At the DFT (r2SCAN) level, barium metaniobate [No. 55] shows an atomic volume of 13.9 Å^3/atom. Experiment gives BaNb2O6 (P21/c) a volume of 13.86 Å³/atom (diffraction).